DFT results

As2Se3 (P-3m1) (+2.4% biaxial strain in the (0001) plane) was studied in rev-vdW-DF2 (remark: without LO-TO splitting), where its highest optical phonon frequency at Γ equals 234 cm-1. Within r2SCAN+rVV10, Ca3Cl3S2SeTl3 (Cm, #8) (remark: without LO-TO splitting) is found to have a highest optical phonon frequency at Γ of 255 cm-1. Within hybrid DFT (HSE06), CdPbF6 (R-3) (on the lattice of MgPbF6) (remark: without LO-TO splitting) is found to have a highest optical phonon frequency at Γ of 574 cm-1. AlGeSb (R-3m) was studied in DFT-PBEsol (remark: without LO-TO splitting), where its highest optical phonon frequency at Γ equals 374 cm-1. When CsI (Pm-3m) is measured, the highest zone-centre phonon is 63.7 cm⁻¹ (give or take 1.7). Within DFT (r2SCAN), CsCl-type CsI (remark: without LO-TO splitting) is found to have a highest optical phonon frequency at Γ of 58 cm-1. GaNbO4 (C2/m) (+4.5% biaxial strain in the (010) plane, other dimensions held) was studied in DFT (r2SCAN) (remark: without LO-TO splitting), where its highest optical phonon frequency at Γ equals 837 cm-1. Within DFT-PBEsol, L12 TaRh3 (Pm-3m) (+4.5% shear strain between [110] and [001]) (remark: without LO-TO splitting) is found to have a highest optical phonon frequency at Γ of 253 cm-1. Ag2CdI4 (I-42m) (+1.2% biaxial strain in the (100) plane) was studied in DFT-PBEsol (remark: without LO-TO splitting), where its highest optical phonon frequency at Γ equals 143 cm-1. GaRuSc (Cmcm, #63) was studied in MACE-MPA-0 (machine-learned potential) (remark: without LO-TO splitting), where its highest optical phonon frequency at Γ equals 254 cm-1. BaGaPdSi2 (I4mm, #107) was studied in PET-OMAD-S (machine-learned potential) (remark: without LO-TO splitting), where its highest optical phonon frequency at Γ equals 285 cm-1. Cu3Au-type Au3Li (on the lattice of Au3Cu) was studied in DFT-PBEsol (remark: without LO-TO splitting), where its highest optical phonon frequency at Γ equals 307 cm-1. Within DFT (r2SCAN), SnSi3 (P-3m1) (+1.5% uniaxial strain along [0001]) (remark: without LO-TO splitting) is found to have a highest optical phonon frequency at Γ of 472 cm-1. Within PET-MAD-S 1.6 (machine-learned potential), AlIn6Zr (P4/mmm, #123) (remark: without LO-TO splitting) is found to have a highest optical phonon frequency at Γ of 165 cm-1. ScSe2Zn (P4/mmm, #123) was studied in DFT-PBEsol (remark: without LO-TO splitting), where its highest optical phonon frequency at Γ equals 251 cm-1. Within DFT-PBEsol, InLuRb2S4 (P2/m, #10) (on the lattice of Rb2InScS4) (remark: without LO-TO splitting) is found to have a highest optical phonon frequency at Γ of 294 cm-1. AlGa4InNi6 (I4/mmm, #139) was studied in hybrid DFT (HSE06) (remark: without LO-TO splitting), where its highest optical phonon frequency at Γ equals 263 cm-1.